Crystal  Symmetry  Case  Method  Remark  Computed band gap E_g [eV]  experimental value
rubidium bromide  #225  fixed RbI cell  DFT (LDA)  -  3.78  unstrained RbBr (rocksalt, Fm-3m): band gap 7.4 eV
HgZnCl4  -  sheet  r²SCAN+rVV10  -  2.87  -
wurtzite Si₀.₅Ge₀.₅  #186  -  GW (G0W0 from PBE)  -  0.89  Si0.5Ge0.5 (alloy, amorphous): optical gap 1.45 eV (film, hydrogenated a-Si,Ge:H, about 50 at.% Ge, glow discharge, Tauc plot)
Na₃Ag₂F₅  #71  +1% [001] uniaxial strain  DFT-PBE  -  0.98  -
NbVW₂Ge₄Si₄  #47  +6.75% shear deformation between [010] and [100]  DFT-PBE  -  0.00  -
SrTiO3  Amm2  -  DFT-PBEsol  -  2.01  SrTiO3 (perovskite): band gap 3.2 eV (n-type anode, band-gap light photon energy)
yttrium niobate  #14  +2.4% [001] uniaxial strain  revPBE  -  2.04  unstrained YNbO4 (monoclinic fergusonite, C2/c): band gap 4.55 eV (powder, UV-vis diffuse reflectance)
anti-CdI2-type silver oxide  -  (0001) plane strained biaxially by +4.5%  PBEsol+SOC  -  0.00  unstrained Ag2O (Pn-3m): band gap 1.2 eV (300 K)
InGa₂P₃  #36  +2% [100] uniaxial strain  PW91  -  0.89  -
3R-molybdenum disulfide  -  -  DFT (LDA)  -  0.69  -
Sr₂HfSnO₆  #87  +3% (001) biaxial strain, out-of-plane dimension fixed  HSE06@PBE  -  5.31  -
B2 MgAu  Pm-3m  at 10 GPa  r²SCAN+D3(BJ)  -  0.00  -
B4 magnesium oxide  -  +3.6% shear deformation between [11̄00] and [0001]  HSEsol  -  4.87  unstrained MgO (Fm-3m): band gap 7.83 eV
Ba₂LaNbS₆  #12  (001) plane strained biaxially by +0.8%  HSE06@PBE  doubtful: the step to a band edge, which was taken from another method's bands, may not hold here  1.85  -
WMo₂S₆  -  two-dimensional structure  DFT-HSE06  -  2.08  -
Sr₂BN₂Br  #166  -  DFT-PBE  -  2.53  -
WVS2Se2  -  sheet, on the lattice of WMoS2Se2  revPBE  -  0.00  -
Mg2Cd3ZnTe6  C222  -  HSE06@PBE  -  1.99  -
In₂GaAlS₆  #146  at p = 4 GPa  HSE06@PBE  -  1.94  -
Li₇Mg  #187  (0001) plane strained biaxially by +2.4%  DFT (LDA)  -  0.00  -
B₄NAs₃  #25  -  GFN1-xTB (tight binding)  -  1.15  -
cubic lead titanate  #221  -  GW (G0W0 from PBE)  -  2.84  -
hexagonal diamond silicon  -  -1% [11̄00] uniaxial strain  GLLB-SC  -  0.57  unstrained Si (4-layer polytype, P63/mmc): band gap 1.2 eV (optical transmission)
BiGaN₂  #123  -  DFT-PBE  -  0.00  -
GeBiSbSe₄  -  two-dimensional structure  HSE06@PBE  -  0.53  -
SnPBr  #156  -  GLLB-SC  -  1.31  -
Ni3Sn4  C2/m  -0.8% biaxial strain in the (010) plane  AM05  -  0.00  unstrained Ni3Sn4 (C2/m): band gap 0 eV (metallic, no gap)
wolframite-type ScTaO4  P2/c  -  DFT-PBE  -  4.08  -
NbPS  #71  +0.5% [100] uniaxial strain  DFT-PBEsol  -  0.00  unstrained NbPS (Immm): band gap 0 eV (a metal, no gap)
NaSnN  #186  -3% [0001] uniaxial strain  HSE06@PBE  -  1.84  -
beta-MoSi2  P6222  -  DFT-HSE06  -  0.53  -
Ba₃ZrTi₂O₉  #35  -  DFT-r2SCAN  -  2.61  -